DFT results

| formula | symmetry | functional | remark | result | experiment |
|---|---|---|---|---|---|
| tetragonal KLiMgS₂ | I4̄m2 | r²SCAN | - | single-crystal elastic constant C11 74.0 GPa; single-crystal elastic constant C12 7.7 GPa; single-crystal elastic constant C13 11.8 GPa; single-crystal elastic constant C33 47.8 GPa; single-crystal elastic constant C44 3.7 GPa; single-crystal elastic constant C66 22.9 GPa | - |
| cubic YbB₆ (ytterbium hexaboride) | Pm3̄m | r²SCAN | - | λ at the reflectance dip 740 nm; reflectance at the dip 20 % | - |
| monoclinic HfO₂ (hafnium dioxide) | C2/m | r²SCAN | - | V/N 14.5 Å^3/atom | HfO2 (P21/c): volume 11.53 Å³/atom (diffraction) |
| orthorhombic Fe₆RhIr₅ | Cmmm | r²SCAN | - | density of states at the Fermi level with spin-orbit coupling 0.28 per eV per atom; spin-orbit-corrected cohesive energy E_coh 5.60 eV atom⁻¹ | - |
| Ru6Al5As | Immm | r²SCAN | - | Re(ε) at 633 nm 3.1; Im(ε) at 633 nm 5.2 | - |
| rhombohedral AlTeS₂ | R3̄m | r²SCAN | - | intensity reflection coefficient at 450 nm 24 %; intensity reflection coefficient at 550 nm 48 %; intensity reflection coefficient at 633 nm 52 %; intensity reflection coefficient at 650 nm 51 % | - |
| Zr2NbIn | P4/mmm | r²SCAN | - | nearest-neighbour bond length d(Zr–Nb) 2.97 Å; nearest-neighbour bond length d(Zr–In) 3.09 Å | - |
| triclinic Li₂NpPuBr₈ | P1̄ | r²SCAN+rVV10 | - | m_e* (2° from [001]) 6.2 m_0 | - |
| monoclinic Cu₂Mg(PO₄)₂ | C2 | HSE | - | largest sphere-integrated Cu moment magnitude 0.79 μB | - |
| tetragonal Y₂AgAu₄Al₃ | P4̄m2 | r²SCAN | - | density of states at the Fermi level with spin-orbit coupling 0.55 per eV per atom | - |
| LiHgPd2F8 | C2/m | r²SCAN | - | formation energy -1.73 eV atom⁻¹ | - |
| BaPd2SnP | P4/nmm | r²SCAN | - | theoretical density 7.73 g/cc | - |
| tetragonal MnNiPd₂ | P4/mmm | r²SCAN | - | electric field gradient V_zz at Mn -0.75 ×10²¹ V/m²; EFG asymmetry parameter η at the Mn site 0.00; Mn quadrupolar coupling magnitude 5.97 MHz; highest NQR transition frequency for Mn 1.79 MHz; electric field gradient V_zz at Ni 2.14 ×10²¹ V/m²; EFG asymmetry parameter η at the Ni site 0.00 | - |
| tetragonal Ca₂ScAu₂ | P4/mbm | r²SCAN | - | lightness in the CIE L*a*b* color space 83; CIELAB a* (+ red, − green) 1; CIELAB b* -3; C* value in CIELAB color space 3 | - |
| YCoSn | Pnma | r²SCAN | - | resistivity × MFP, worst axis 51.9 ×10⁻¹⁶ Ω m² | - |
| triclinic CsNa₃PbO₄ | P1̄ | HSE | - | calculated band-gap energy 3.03 eV | - |
| orthorhombic SrAuAl₄ | Cmcm | r²SCAN | metallic, and in good metals electrons carry most of the heat | B/G 1.48; longitudinal elastic wave velocity (v_l) 5.07 km/s; S-wave velocity V_S 3.02 km/s; average acoustic velocity 3.34 km/s; Debye temperature (Θ_D) 365 K; amorphous limit of the lattice thermal conductivity 0.83 W/(m K) | - |
| tetragonal Li₅SbS | P4/mmm | HSE | - | calculated E_g (direct) 1.99 eV; calculated band gap with SOC 1.13 eV; calculated minimum vertical band gap in the presence of SOC 1.82 eV | - |
| monoclinic Yb₅Re₂O₁₂ | C2/m | HSE | - | calculated E_g (direct) 0.44 eV | - |
| rhombohedral Ba₂SrB₆O₁₂ | R3̄c | r²SCAN | - | V/N 13.2 Å^3/atom | - |
| tetragonal HfZr₈ | I4/mmm | r²SCAN | - | imaginary part of the dielectric constant due to interband transitions at 3 eV 16; imaginary part of the dielectric constant due to interband transitions at 5 eV 7.1 | - |
| hexagonal Mg₁₀Zn₃In₃ | P6̄2m | r²SCAN | - | formation energy -0.06 eV atom⁻¹ | - |
| triclinic KCu₂RuBr₈ | P1̄ | r²SCAN+rVV10 | - | effective electron mass in the a direction 0.85 m_0; m_e* (11° from [001]) 11 m_0; effective mass of electrons (6° from the normal to the a–c plane) 34 m_0 | - |
| α-IrSn₄ | - | r²SCAN | - | number of electrons in occupied 5d states per Ir atom 8.1; E_F-referenced center of mass of the occupied Ir 5d partial DOS -3.07 eV; number of electrons in occupied 5s states per Sn atom 1.5; E_F-referenced center of mass of the occupied Sn 5s partial DOS -7.21 eV; number of electrons in occupied 5p states per Sn atom 2.5; E_F-referenced center of mass of the occupied Sn 5p partial DOS -3.65 eV | - |